As measured, the (111) surface of TiPt3 (Pm-3m) has a work function of 5.02 eV (single crystal, (111) face, ultraviolet photoelectron spectroscopy).
Q: What does PBE give for the (111) surface of L12 TiPt₃ (Pm3̄m) (t_film = 6.8 Å)?
A: The workfunction is 5.15 eV.

In experiments on Ga1 In1 O3 (P63/mmc), the volume is 11.42 Å³/atom (diffraction).
Q: What does MACE-MPA-0+D3(BJ) (machine-learned potential) give for Ga1 In1 O3 (R3̄)?
A: The atomic volume is 11.3 Å3/atom.

Q: What does RPBE give for the (100) surface of In1 N4 Sc2 Y1 (I4/mmm) (t_film = 7.0 Å)?
A: The calculated direct band gap is 1.081 eV.

Experiment gives PbTe (Fm-3m) an ionisation energy of 5 eV (photoemission threshold).
Task: estimate the r²SCAN result for the (001) surface of B1 PbTe (t_film = 12.9 Å).
Answer: IP 4.67 eV

Q: What does PW91 give for In6AlGaSe8 (P-42m)?
A: The ΔHf is -0.58 eV/atom.

Q: What does LDA give for ordered Hf₀.₂Zr₀.₈O₂ (I4/m)?
A: The calculated VBM–CBM gap is 3.33 eV.

Task: estimate the PBEsol result for a (001)-cut slab of ordered W₀.₅Mo₀.₅ (slab thickness ca. 10 Å, Miller indices {211} in the underlying cubic lattice, Ge substitution at the outermost W positions).
Answer: calculated VBM–CBM gap 0.00 eV

Q: What does PBE give for Hf1 O6 Ru1 Sr2 (P4/mmm)?
A: The atomic volume is 13.3 Å3/atom.

Task: estimate the PET-OMat-S+D3(BJ) (machine-learned potential) result for S at the Br position in ordered Cs₀.₂₅K₀.₇₅Br (Im3̄m) (substituted fraction x = 1/16).
Answer: energy of substitution 2.82 eV

Q: What does PBE give for a neutral Al vacancy (6-fold site) in InGaAl2O6 (Cm) (30-atom cell)?
A: The average outward breathing displacement of the defect's nearest neighbours is 0.313 angstrom and the largest displacement magnitude among host-lattice atoms is 0.518 angstrom.

Q: What does PBEsol give for ordered ScTa₀.₅Nb₀.₅O₄ (P1)?
A: The density ρ is 6.332 g/cc, the nearest-neighbor distance averaged over all atoms is 1.989 angstrom, the cell parameter a is 5.004 angstrom, the lattice parameter b is 5.073 angstrom, the lattice parameter c is 5.148 angstrom and the average distance d_avg from Ta to the 7 nearest atoms is 2.059 angstrom.

Q: What does PBE give for the (100) surface of Co1 O4 Sb1 (I4̄m2) (t_film = 3.9 Å)?
A: The IP is 6.15 eV.

In experiments on SiO2 (phase not stated), the mean surface energy is 0.3 J/m².
Q: What does MACE-MPA-0+D3(BJ) (machine-learned potential) give for the (110) surface of orthorhombic tridymite (SiO2) (C2221) (13.2 Å film)?
A: The specific surface energy is 1.84 J/m².

Task: estimate the rev-vdW-DF2 result for an atomically thin sheet of ordered W₀.₅Mo₀.₅Te₂ (Pmn2₁) (thickness 1 layer).
Answer: average DOS within approximately ±0.2 eV of the Fermi level 0.180 states/eV per atom

Q: What does LDA give for the (112̄0) surface of ordered AlP₀.₅As₀.₅ (R3m) (t_film = 11.8 Å)?
A: The calculated direct band gap is 1.433 eV.

Task: estimate the GFN1-xTB (tight binding) result for a neutral Si monovacancy (next to 2 Ge and 2 Si) in ordered Si₀.₅Ge₀.₅ (Cm) (30-atom supercell).
Answer: calculated energy gap between occupied and unoccupied states 0.000 eV